When LiAg3Rh2O6 (space group #12) ([001] axis strained uniaxially by +4.5%) is calculated with r2SCAN, the net magnetization is 0.17 Bohr magnetons per atom. When CdHgV2O7 (space group C2) is calculated with LDA (remark: doubtful), the average nearest-neighbor distance ⟨dNN⟩ is 1.777 Å, the unit-cell edge length a is 6.993 Å, the unit-cell edge length b is 8.830 Å, the c lattice constant is 4.964 Å and the β (conventional cell) is 103.0 °. We ran PBEsol on Mo5B2Si T2 phase (under an applied pressure of 20 GPa) and found that its DOS near EF (about ±0.4 eV) is 0.574 states/eV per atom. We ran LDA on AgCo2Al3 (space group P2/m) and found that its DOS near EF (about ±0.2 eV) is 0.543 states/eV per atom. We ran PBEsol on Nb2W2Mo3 (space group #160) (under an applied pressure of 5 GPa) and found that its unit-cell edge length a is 2.995 Å, its c lattice constant is 43.53 Å, its density is 12.39 g/cm³, its average nearest-neighbor distance ⟨dNN⟩ is 2.672 Å, its shortest Nb–neighbor distance in the first coordination shell is 2.703 Å and its maximum first-shell Nb–neighbour separation r_max is 2.995 Å. When Sn3GeSi2N8 (space group #6) is calculated with PBE, the shortest Ge–neighbor distance in the first coordination shell is 1.832 Å and the maximum first-shell Ge–neighbour separation r_max is 1.878 Å. We ran GFN1-xTB (tight binding) on In3BN4 (space group #156) and found that its lowest zone-center optical phonon frequency (negative if imaginary) is -323.7 cm⁻¹. We ran PET-OMat-S (machine-learned potential) on GaAs (space group P63/mmc) and found that its bulk modulus B0 is 74 GPa. Experimentally, GaAs (zincblende, F-43m) has a bulk modulus of 74.8 GPa. We ran WC on a two-dimensional (2D) nanosheet of Hf2VSe6 (-1% in-plane biaxial strain) and found that its DOS near EF (about ±0.2 eV) is 0.512 states/eV per atom, its spin polarization P close to the Fermi level is 82.42 % and its highest spin magnetic moment among all atomic sites is 1.194 μB. We ran LDA on Ag2YInSe4 (space group #82) and found that its modulus of rigidity (Hill average) is 7.17 GPa, its VRH-averaged elastic modulus E is 20.66 GPa, its c11 is 61.87 GPa, its c12 is 53.66 GPa and its c13 is 55.98 GPa. When Fe2O3 (space group #167) (+1.6% (0001) biaxial strain) is calculated with rigid-ion Morse (force field), the total energy per atom referenced to zero strain is 6.030 meV per atom and the average of the two in-plane principal stresses (tension taken as positive) is 6.241 GPa. When TiWO5 (space group #107) (under an applied pressure of 12 GPa) is calculated with rVV10, the volume is 16.1 Å³ per atom. We ran PBE on SnGe6Si (space group #6) and found that its formation energy per atom is 0.05 eV per atom. We ran PBE on HgP2 (space group #96) (remark: doubtful) and found that its hole effective mass (harmonic mean over directions) is 0.333 m_0. When Ge3SiO8 (space group #5) (-1.6% (010) biaxial strain) is calculated with PBE, the electron effective mass is 0.51 m_0. We ran PBE on MnFeP2 (space group #8) (remark: doubtful: it includes the strain energy of another functional's geometry) and found that its energy per atom referenced to the Pmn21 atomic arrangement is 7.259 meV per atom. When Ni3Sn2 (space group #62) (-2% (001) biaxial strain) is calculated with PBEsol, the DOS near EF (about ±0.4 eV) is 0.546 states/eV per atom, the total energy per atom referenced to zero strain is 10.80 meV per atom and the average of the two in-plane principal stresses (tension taken as positive) is -6.114 GPa. We ran PBEsol on Na2LaNdO4 (space group #119) (uniaxial ε_[110] = +3%, ε⊥ = 0) (remark: doubtful: the cell may not be fully relaxed) and found that its σ (uniaxial, tension positive) is 4.789 GPa. When IrCuAl2 (space group #123) is calculated with r2SCAN, the DOS near EF (about ±0.2 eV) is 0.269 states/eV per atom. We ran SevenNet-0 (machine-learned potential) on KLiTa2O6 (space group #155) (remark: without LO-TO splitting) and found that its highest Γ-point phonon frequency is 912 cm⁻¹. When L10 NiFe (space group #123) (-0.75% (001) biaxial strain) is calculated with PBEsol, the net magnetization is 1.59 Bohr magnetons per atom. As measured, unstrained NiFe (alloy, Fm-3m) has a saturation moment per atom of 1.64 μB (magnetic induction). When LaBiAl2O6 (space group #125) is calculated with LDA, the electron effective mass is 0.55 m_0. When ScAl3O6 (space group #146) (uniaxial ε_[0001] = +3.6%, ε⊥ = 0) is calculated with HSE03, the theoretical lowest direct bandgap is 6.996 eV. When thiogallate-type CdAl2S4 (+2.4% (110) biaxial strain) is calculated with PBE0@PBE, the theoretical band gap is 4.38 eV. Measurements on unstrained CdAl2S4 (tetragonal, I-4) find a band gap of 4.2 eV (approximate).